Simulation summary

Within PBEsol, Co4CuAgAl2 (Cmmm) (+1.5% biaxial strain in the (001) plane) (remark: without LO-TO splitting) is found to have a highest phonon wavenumber at q = 0 (without LO–TO splitting) of 341 1/cm.
Within r²SCAN, Nb8AgPd3 (C2/m) is found to have a mean atomic volume of 17 Å³ per atom.
Within r²SCAN, Mg2Rh6C (Fm-3m) is found to have a theoretical band-gap energy of 0.0 eV.
ZrS3 (P21/m) was studied in PET-OMat-S+D3(BJ) (machine-learned potential) (remark: without LO-TO splitting), where its highest phonon wavenumber at q = 0 (without LO–TO splitting) equals 516 1/cm. Measurements on ZrS3 (P21/m) find a highest zone-centre phonon of 529 cm⁻¹ (298 K, Ag mode, Raman).
Within r²SCAN, In3Ga4P6As (R3m) (+3% biaxial strain in the (0001) plane, other dimensions held) is found to have an energy difference ΔE with respect to the unstrained lattice of 21.86 meV per atom and an avg. in-plane stress (+ = tension) of 4.751 GPa.
ordered Cs0.5Rb0.5SnBr3 (R32) was studied in HSE06, where its mean atomic volume equals 39 Å³ per atom.
Au2N2C2SO (Pm) (+3% biaxial strain in the (001) plane, other dimensions held) was studied in r2SCAN+D3(BJ), where its theoretical band-gap energy equals 2.0 eV.
Within PBEsol, CdHfN2 (R-3m) (+0.8% biaxial strain in the (0001) plane) (remark: doubtful: two programs disagree under PBEsol) is found to have a static dielectric constant ε_0 of 74.
Within HISS, beta-Y2Si2O7 (C2/m) (+2% biaxial strain in the (001) plane, other dimensions held) is found to have a theoretical minimum direct band gap of 7.261 eV.
Ti4Rh (R-3m) was studied in PBEsol (remark: doubtful), where its c-axis Drude plasma frequency equals 3.116 eV.
Within HSE06, InVO4 (Cmcm) is found to have a theoretical band-gap energy of 4.7 eV.
Within GAM, ordered CsK0.5Rb0.5Se (P-4m2) is found to have a mean atomic volume of 49 Å³ per atom.
Within r²SCAN, Hf2ZnN (R-3m) is found to have a ρ of 11.78 g/cm3, an average nearest-neighbor distance of 2.396 angstrom, a lattice parameter along the a axis of 3.214 angstrom, a c-axis length of 20.63 angstrom and an average of the 3 shortest interatomic distances from the Hf site of 2.239 angstrom.
2H-SiC (P63mc) (-1.5% uniaxial strain along [0001]) was studied in HSE06, where its theoretical minimum direct band gap equals 5.006 eV. Experimentally, unstrained SiC (3C, F-43m) has a smallest direct gap of 6.0 eV (298 K).
HgTe (F-43m) (+2% uniaxial strain along [111]) was studied in MN15, where its theoretical band-gap energy equals 0.9 eV. Measurements on unstrained HgTe (F-43m) find a band gap of 0 eV (a semimetal, at an unstated temperature).
CsRbPbZn2S4 (Cm) was studied in PBEsol, where its static dielectric constant ε_0 equals 16.